Simulation summary

When a sheet of Bi5SbS4Te5 (space group Cm) (1 layer) is calculated with HSE06+D3(BJ), the calculated minimum direct energy gap is 1.692 eV and the hole eff. mass (directional harmonic avg.) is 1.136 m_0. When the (001) surface of TiSiO4 (space group P21/c) (9.5 Å film) is calculated with LAK, the calculated minimum direct energy gap is 2.597 eV. When ordered In0.25Al0.75P0.5Sb0.5(11-20) surface (space group P3m1) (4.2 Å film) is calculated with DFT (LDA), the calculated minimum direct energy gap is 1.874 eV. We ran DFT-HSE06 on Fe4HfGe6 (space group I-42m) and found that its calculated minimum direct energy gap is 0.892 eV. When delta-AlLiO2 is calculated with GW (G0W0 from r2SCAN), the calculated minimum direct energy gap is 9.429 eV. When the (110) surface of Rb4KI5 (space group I4/mmm) (14.5 Å film) is calculated with N12, the calculated minimum direct energy gap is 3.755 eV. When CdSr2TeO6(010) surface (space group C2/m) (5.7 Å film) is calculated with HSEsol, the calculated minimum direct energy gap is 2.638 eV. As measured, bulk CdSr2TeO6 (P21/c) has a band gap of 3.8 eV (powder, diffuse reflectance). We ran HISS+SOC on SnRhZrLi(110) surface (space group F-43m) (6.8 Å film) and found that its calculated minimum direct energy gap is 0.230 eV. We ran HSE12 on the (010) surface of Y2ScAlO6 (space group P21/c) (8.3 Å film) and found that its calculated minimum direct energy gap is 5.299 eV. When ilmenite-type SnCaO3(10-11) surface (9.1 Å film) is calculated with HISS+SOC, the calculated minimum direct energy gap is 4.671 eV. When HgFr2F2Cl2(100) surface (space group I4/mmm) (12.4 Å film) is calculated with DFT-HSE06, the calculated minimum direct energy gap is 3.854 eV. We ran DFT-PBEsol on Pd6Ba2SiAs(10-10) surface (space group R-3m) (7.7 Å film) (remark: doubtful: the gap is so narrow that the bands may be crossed or inverted) and found that its calculated minimum direct energy gap is 0.189 eV. We ran DFT-HSE06 on AcOBr(100) surface (space group P4/nmm) (4.3 Å film) and found that its calculated minimum direct energy gap is 5.347 eV. We ran DFT-HSE06 on SnMgSr(010) surface (space group Pnma) (9.7 Å film) and found that its calculated minimum direct energy gap is 0.409 eV. When ordered In0.5Ga0.25Al0.25Te(100) surface (space group C2) (17.6 Å film) is calculated with DFT-PBEsol, the calculated minimum direct energy gap is 0.494 eV. When InCdAgSe3(010) surface (space group Cm) (4.3 Å film) is calculated with DFT-HSE06, the calculated minimum direct energy gap is 2.358 eV. When a (100) film of SrO2 (about 10 Å thick) is calculated with DFT-HSE06, the calculated minimum direct energy gap is 4.036 eV. When ZnKSb (space group P6_3/mmc) is calculated with DFT-r2SCAN, the calculated minimum direct energy gap is 1.019 eV. When BiNa2Rb(110) surface (space group Fm-3m) (8.5 Å film) is calculated with DFT-r2SCAN (remark: doubtful: the gap is so narrow that the bands may be crossed or inverted), the calculated minimum direct energy gap is 0.135 eV. We ran DFT-PBEsol on B4P3As (space group P3m1) and found that its calculated minimum direct energy gap is 2.489 eV. We ran BEEF-vdW on KBS2 (space group R-3c) and found that its calculated minimum direct energy gap is 2.878 eV. We ran HSE06+D3 on ordered SnS0.5Se1.5 (space group Cm) and found that its calculated minimum direct energy gap is 1.712 eV. When the (010) surface of Cs2LiSb (space group Cmcm) (17.5 Å film) is calculated with DFT-HSE06, the calculated minimum direct energy gap is 0.755 eV. When the (11-20) surface of KICl2 (space group P63/mmc) (7.5 Å film) is calculated with DFT-HSE06, the calculated minimum direct energy gap is 3.286 eV. We ran DFT-HSE06 on Ba2Se3(010) surface (space group Cmc2_1) (4.4 Å film) and found that its calculated minimum direct energy gap is 2.867 eV. When HgC4N2H4Br2 (space group C2/m) is calculated with DFT-HSE06 (remark: doubtful: this method may have relaxed the cell to another structure than the given one), the calculated minimum direct energy gap is 4.063 eV. We ran DFT-HSE06 on ordered PbS0.25Se0.25Te0.5(010) surface (space group C2/m) (11.0 Å film) and found that its calculated minimum direct energy gap is 0.820 eV. When BaS3(100) surface (space group Aea2) (10.3 Å film) is calculated with DFT-HSE06, the calculated minimum direct energy gap is 2.177 eV. In experiments on BaS3 (P-421m), the optical gap is 2.6 eV (give or take 0.1, at room temperature, from a Tauc plot of transmittance, on a polycrystalline film). We ran PBEsol+D3(BJ) on a sheet of ordered InTe0.5Se0.5 (space group P-3m1) (2 layers) and found that its calculated minimum direct energy gap is 0.911 eV. We ran DFT-HSE06 on the (100) surface of MgHg2Zn2Se5 (space group I-4m2) (4.2 Å film) and found that its calculated minimum direct energy gap is 2.525 eV. When WTe2 (space group P-6m2) is calculated with HISS, the calculated minimum direct energy gap is 1.416 eV. When Ag3LiCl4 (space group I-42m) is calculated with HLE16, the calculated minimum direct energy gap is 4.625 eV.